orthorhombic KV4O10 (Cmcm) was studied in SCAN, where its spin contribution to the V magnetic moment equals 0.24 μB. Within r2SCAN+rVV10, MoPt2-type VPt2 is found to have a spin contribution to the V magnetic moment of 1.02 μB. D022 VPt3 (I4/mmm) was studied in PBEsol, where its spin contribution to the V magnetic moment equals 0.63 μB and its spin contribution to the Pt magnetic moment equals 0.03 μB. As measured, VPt3 (phase not stated) has an ordered moment of 1 μB (for V, 1.7 K, atomically ordered). Within PBE, tetragonal Rh2VSn (I4/mmm) is found to have a spin contribution to the V magnetic moment of 1.12 μB. Within rev-vdW-DF2, Magnéli phase V5O9 is found to have a spin contribution to the V magnetic moment of 1.21 μB. corundum-type divanadium trioxide (R-3c) was studied in PBE0, where its spin contribution to the V magnetic moment equals 1.48 μB. In experiments on V2O3 (R-3c), the ordered moment is 1.2 μB (for V). orthorhombic VAu2 (Cmcm) was studied in PBE0, where its spin contribution to the V magnetic moment equals 2.44 μB. Within BLYP, calcite-type vanadium(III) borate is found to have a spin contribution to the V magnetic moment of 1.61 μB. GaV4S8 (F-43m) was studied in BLYP, where its spin contribution to the V magnetic moment equals 1.09 μB. In experiments on GaV4S8 (rhombohedral lacunar spinel, R3m), the ordered moment is 0.22 μB (for V, 1.5 K, powder neutron diffraction). V2CAs MAX phase was studied in PBE+U, where its spin contribution to the V magnetic moment equals 1.15 μB. monoclinic LaVI5O16 (P2_1/c) (r2SCAN-optimized structure) was studied in PBEsol with its own U and V, where its spin contribution to the V magnetic moment equals 0.73 μB. Within vdW-DF-cx, bcc vanadium metal is found to have a spin contribution to the V magnetic moment of 0.00 μB. BaV6O11 (P63/mmc) was studied in PBE, where its spin contribution to the V magnetic moment equals 1.31 μB. alpha-VIr (Cmmm) was studied in r2SCAN-L, where its spin contribution to the V magnetic moment equals 0.00 μB. A15 trivanadium silicide (Pm-3n) was studied in HSE06+D3, where its spin contribution to the V magnetic moment equals 0.21 μB. Within r²SCAN, rhombohedral vanadium trichloride (VCl3) (R-3) is found to have a spin contribution to the V magnetic moment of 1.73 μB. L21 Ru2VGe was studied in PBE+D3, where its spin contribution to the V magnetic moment equals 0.87 μB. monoclinic NaV2O4 (C2/c) was studied in HSE06+D3, where its spin contribution to the V magnetic moment equals 1.15 μB. layered LiVO2 (R-3m) was studied in r2SCAN+U, where its spin contribution to the V magnetic moment equals 1.48 μB. tetragonal vanadyl molybdate (VMoO5) (P4/n) was studied in PBE+U, where its spin contribution to the V magnetic moment equals 0.65 μB. When VMoO5 (P4/n) is measured, the ordered moment is 0.41 μB (for V, 2 K, neutron powder diffraction). NaV2O5 (Pmmn) was studied in BLYP, where its spin contribution to the V magnetic moment equals 0.32 μB. Within HSEsol, V5Ge3 (I4/mcm) is found to have a spin contribution to the V magnetic moment of 1.63 μB. Pb2(VO)3(SeO3)5 (Pnma) was studied in HSE06+D3, where its spin contribution to the V magnetic moment equals 0.70 μB. Within r2SCAN+D4, Magnéli phase tetravanadium heptoxide is found to have a spin contribution to the V magnetic moment of 1.28 μB. Within LAK, hexagonal VCo3 (P6_3/mmc) is found to have a spin contribution to the V magnetic moment of 1.73 μB and a spin contribution to the Co magnetic moment of 1.88 μB. Within PBE+D3, 1T-VSe2 (P-3m1) is found to have a spin contribution to the V magnetic moment of 0.44 μB. Within PBE+D3, lacunar spinel GaV4Se8 (F-43m) is found to have a spin contribution to the V magnetic moment of 1.14 μB. Within r2SCAN+D4, rock-salt vanadium(II) oxide (Fm-3m) is found to have a spin contribution to the V magnetic moment of 2.04 μB. C15 HfV2 (Fd-3m) was studied in PBE, where its spin contribution to the V magnetic moment equals 0.00 μB. Within r2SCAN+D3, D022 vanadium trialuminide (I4/mmm) is found to have a spin contribution to the V magnetic moment of 0.00 μB. Within vdW-DF-cx, Heusler Ni2VSn (Fm-3m) is found to have a spin contribution to the V magnetic moment of 0.95 μB. Within AM05, lacunar spinel AlV4S8 (F-43m) is found to have a spin contribution to the V magnetic moment of 0.09 μB.